First-principles data

When ZrHf₂SiO₈ [I4̄2m] is calculated with MACE-MPA-0 (machine-learned potential), the energy of formation is -3.44 eV per atom.

When AlB2-type TaB₂ is calculated with GGA-PBEsol, the volume is 9.0 Å³ per atom. Experimentally, TaB2 (P6/mmm) has a volume of 8.90 Å³/atom (diffraction).